r²SCAN gives vanadium(II) selenide (P6₃/mmc, No. 194) (+2% axial strain in the [0001] direction) (remark: not the ground state; without LO-TO splitting) a highest Γ-point phonon frequency of 245 cm^-1. r2SCAN+D4 predicts that ordered Ba₀.₅Sr₀.₅SO₃ (R3̄, No. 148) has a conduction-band effective mass of 1.58 m_e. HSE06+D3 predicts that BiSbTe2Cl2 (Pm) has a lowest optical phonon frequency at Γ (imaginary shown as negative) of 47.29 cm^-1. r2SCAN+SOC gives RuPtO4 (Cmmm) (-2.4% biaxial strain in the (001) plane) a mean atomic volume of 10.3 A^3/atom. r²SCAN predicts that GeHfO₃ (R3m, No. 160) has a conduction-band effective mass of 0.64 m_e. rVV10 gives vanadium(IV) telluride (R3m, No. 160) (cell parameters taken from TaTe₂) a density of states within about 0.2 eV of the Fermi energy of 0.482 states/eV per atom, a ⟨v_F⟩ of 1.591 10⁵ m/s, a spin polarization around the Fermi energy of 4.68 % and a maximum local spin moment of 1.118 Bohr magnetons. r²SCAN gives In₃Ga₂AlAs₆ (P3m1, No. 156) a mean atomic volume of 25.6 A^3/atom. r2SCAN+SOC predicts that IrAgCu₂Al₄ (P3m1, No. 156) has a mean atomic volume of 14.9 A^3/atom. PET-OMat-S (machine-learned potential) gives K₂CaCdSb₂ (P4̄m2, No. 115) a mean atomic volume of 35.5 A^3/atom. PET-OMat-S (machine-learned potential) predicts that WHfNbO6 (P312) has a lowest optical phonon frequency at Γ (imaginary shown as negative) of 51.59 cm^-1. HSE gives Au₃AgZn₄ (R3̄m, No. 166) a bulk modulus of 115 GPa. r²SCAN predicts that Ca₃RhC₄ (C2/m, No. 12) has a mass density of 3.510 g/cc, an avg. NN distance r_NN of 1.866 Å, an a of 17.01 Å, a lattice constant b of 3.746 Å, a c of 4.051 Å and a conventional unit cell angle β of 96.30 °. TM predicts that InTeS (Cmcm, No. 63) has a mean atomic volume of 25.8 A^3/atom. DFT-LDA predicts that ordered In₀.₇₅Al₀.₂₅N (Pm, No. 6) has a calculated energy gap of 0.38 eV. HSE06+D3 gives hexagonal GaTe (P63/mmc) (-1.2% uniaxial strain along [1-100]) a calculated E_g (direct) of 1.611 eV, a ΔE vs. the undeformed cell of 1.044 meV/atom and a uniaxial stress (+ tensile, − compressive) of -0.887 GPa. In experiments on GaTe (P63/mmc), the smallest direct gap is 1.45 eV (film, optical transmission). DFT-LDA predicts that InAl₂Sb₃ (Imm2, No. 44) has a conduction-band effective mass of 0.06 m_e. PET-OMAD-S (machine-learned potential) predicts that ordered ZnS₀.₈Te₀.₂ (P3m1, No. 156) (-3% [11̄00] uniaxial strain, lateral dimensions fixed) has a lowest optical phonon frequency at Γ (imaginary shown as negative) of 20.19 cm^-1. MACE-MPA-0 (machine-learned potential) predicts that NbTa₂Ge₂Si₄ (C222, No. 21) has a mean atomic volume of 15.0 A^3/atom. HSE gives SrRhGeSi₂ (I4mm, No. 107) a bulk modulus of 102 GPa. DFT-LDA predicts that Sn₃HgS₄ (Cmmm, No. 65) has an E_f of -0.40 eV atom⁻¹. MACE-MPA-0 (machine-learned potential) gives ordered CsVTe₀.₅S₀.₅Se₂ (P1, No. 1) an isotropic aggregate V_S of 1.059 km s⁻¹ and an elastic-constant Debye temperature T_D of 108.9 K. r²SCAN predicts that BaAuGaSn₂ (I4mm, No. 107) has a phonon-limited basal-plane resistivity at 300 K of 16.12 μΩ-cm, a phonon resistivity ρ_ph parallel to c at T = 300 K of 38.20 μΩ-cm, an electron-phonon coupling constant λ of 0.431 and an electronic mean free path at T = 300 K of 9.455 nm. WC predicts that KRbHgTe (F-43m) has an E_f of -0.72 eV atom⁻¹. r²SCAN gives GeRu₂O₆ (P3̄1m, No. 162) a mean atomic volume of 9.8 A^3/atom. r²SCAN predicts that CrB-type YCo (Cmcm) (remark: without LO-TO splitting) has a highest Γ-point phonon frequency of 274 cm^-1. GGA-PBEsol predicts that InAl4SbAs4 (Imm2) (+0.5% biaxial strain in the (001) plane) has a mean atomic volume of 25.2 A^3/atom. GGA-PBEsol predicts that Y3Zn2CdIn6 (C2/m) (+1% uniaxial strain along [010]) has a lowest optical phonon frequency at Γ (imaginary shown as negative) of 44.27 cm^-1. PET-OMAD-S (machine-learned potential) gives LaMo₂Si₂C (P4/mmm, No. 123) a shear modulus (VRH average) of 90.14 GPa, a VRH Young's modulus of 227.5 GPa, an elastic tensor component C11 of 349.6 GPa, an elastic tensor component C12 of 81.36 GPa, an elastic tensor component C13 of 84.95 GPa and an elastic tensor component C33 of 248.9 GPa. vdW-DF2 predicts that Si7C (I-42m) has a mean atomic volume of 18.1 A^3/atom. GGA-PBEsol predicts that NaTlS₂ (P6̄m2, No. 187) has a mean atomic volume of 25.3 A^3/atom. r2SCAN+SOC predicts that VZn₂Al (C2/m, No. 12) has a calculated energy gap of 0.00 eV. r2SCAN+rVV10 predicts that BaCu₂GeSe₄ (I222, No. 23) (-1.5% (001) biaxial strain) has a mean atomic volume of 25.0 A^3/atom.